First-principles data

formula & symmetry & case & method & remark & result & experimental value \\
\hline
ordered Si2.5Ge0.5N4 & Cc & nitrogen-site carbon (C_N) (site 8 of 8), on 1 of 16 sublattice sites & PBEsol & - & net spin magnetisation per cell 0.999 Bohr magnetons; maximum spin magnetic moment on a single atom 0.353 Bohr magnetons & - \\
BiSc2O4Cl & P4/mmm & neutral lithium at an interstitial site (Li_i), 32-atom host supercell & PBEsol & - & max. displacement of host atoms 0.494 Å & - \\
TaNbCN & I-4m2 & - & r2SCAN & - & DOS within ~0.4 eV of E_F 0.390 states/eV per atom & - \\
Ti-Rh-Co-Al compound TiRhCoAl & P4mm & neutral aluminum vacancy (V_Al), 32-atom cell, chemical potentials of the pure elements & RPBE & doubtful: it includes the strain energy of another functional's geometry & defect formation energy 1.75 eV & - \\
KAlMo2O8 (potassium aluminum molybdenum oxide) & P-3m1 & (10-10) surface, 9.7 Å thick layer & PBE & - & VBM depth below vacuum 6.33 eV & - \\
C11b MoGe2 & - & neutral carbon at an interstitial site (C_i), supercell size: 27 atoms, chemical potential limit: Ge-rich & PBEsol & doubtful: it includes the strain energy of another functional's geometry & defect formation energy 3.16 eV & - \\
InAl2GaP4 (indium aluminum gallium phosphide) & Cm & - & HSE06@PBE & - & calculated E_g 1.99 eV & - \\
Ti2InC (titanium indium carbide) & P63/mmc & neutral carbon vacancy (V_C), 32-atom host supercell & PBEsol & - & DOS within ~0.4 eV of E_F 0.471 states/eV per atom & - \\
BC8 C (001) surface & - & H-terminated 6.7 Å slab & rSCAN & - & electron affinity (EA) 0.76 eV & - \\
TaPO & P21/c & - & SevenNet-0 (machine-learned potential) & - & heat of formation -1.42 eV/atom & - \\
NbTa2CN2 & Amm2 & - & PBE & without LO-TO splitting & ω_max(Γ) 746 1/cm & - \\
Al3GaPSb2As & Pm & - & GW (G₀W₀@PBE) & - & calculated E_g 0.91 eV & - \\
MoReS4 & Cm & sheet, 1 layer & vdW-DF-cx & - & DOS within ~0.2 eV of E_F 0.505 states/eV per atom & - \\
ordered Sb2S1.5Te1.5 & Cm & 2D sheet, 3 layers thick & r2SCAN+D3(BJ)-ATM & doubtful & workfunction 5.90 eV & - \\
Ba2HfZrO6 & P4/mmm & - & PET-OMat-S (machine-learned potential) & - & elastic stiffness coefficient c44 88.76 GPa & - \\
ordered Ge0.5625Si0.4375 & Pm & neutral germanium vacancy (V_Ge) (site 5 of 9), supercell size: 32 atoms, chemical potential limit: Ge-rich & PBE & doubtful: it includes the strain energy of another functional's geometry & defect formation energy 1.93 eV & - \\
1T-TiSSe & P3m1 & sheet, 2 layers & r2SCAN & doubtful & workfunction 5.58 eV & - \\
Bi4O4Br3Cl & I4mm & - & PBE+D3(BJ) & - & low-frequency dielectric constant 41.1 & - \\
MoN & P63/mmc & (11-20) surface, 7.1 Å film & PBEsol & - & DOS within ~0.2 eV of E_F 0.602 states/eV per atom & - \\
α-quartz SiO2 (0001) surface & P3221 & 7.3 Å thick layer & HSE06@PBE & - & VBM depth below vacuum 9.88 eV & SiO2 (amorphous): ionisation energy = 9.4 eV \\
B1 HfN (001) surface & - & 20.4 Å thick layer & optB88-vdW & - & DOS within ~0.2 eV of E_F 0.295 states/eV per atom & - \\
AlIn2As2Sb & Imm2 & - & PET-OMAD-S+D3(BJ) (machine-learned potential) & - & Debye temperature from elastic wave velocities 239.6 K & - \\
Nb-Cd compound NbCd3 & Pm-3m & (111) surface, 9.8 Å thick layer & r2SCAN & - & surface energy per unit area 1.41 J/m^2 & - \\
AlN (aluminum nitride) & P-6m2 & - & LDA & doubtful: it relaxed to a cell whose proportions differ from the given one's by over 8% & average volume per atom 11.2 Å³/atom & AlN (P63mc): volume = 10.43 Å³/atom (diffraction) \\
Nb2CSn MAX phase & - & carbon-site nitrogen (N_C), doped with 25% nitrogen & rSCAN & - & DOS within ~0.4 eV of E_F 0.500 states/eV per atom & - \\
HfWO4 (hafnium tungsten oxide) & Cmmm & (010) surface, 3.5 Å thick layer & PBE & - & surface energy per unit area 1.03 J/m^2 & - \\
NbS (niobium sulfide) & P-3m1 & neutral sulfur vacancy (V_S), 36-atom host supercell & r2SCAN & - & DOS within ~0.4 eV of E_F 0.601 states/eV per atom & - \\
Co-Cu-Al compound CoCuAl2 & Pmn21 & (010) surface, 9.4 Å thick layer & PBEsol & - & average nearest-neighbour interatomic distance 2.473 Å; separation of the film's two opposite outermost atomic planes 8.336 Å; shortest nearest-neighbor distance 2.439 Å & - \\
Hf-Pt-Bi compound HfPtBi & I4mm & (110) surface, 4.8 Å thick layer & r2SCAN & doubtful & DOS within ~0.2 eV of E_F 0.567 states/eV per atom & - \\
Cs2Ga2Br3Cl3 & Fmm2 & (110) surface, 7.5 Å film & PBEsol & - & electron affinity (EA) 3.11 eV & - \\
Sr2HfSnO6 (strontium hafnium tin oxide) & I4/m & (100) surface, 11.3 Å thick layer & SevenNet-0 (machine-learned potential) & - & surface energy per unit area 1.08 J/m^2 & - \\
SnMg2SiN4 & Pc & neutral nitrogen vacancy (V_N) (site 1 of 4), 32-atom host supercell & r2SCAN & - & max. displacement of host atoms 0.188 Å & - \\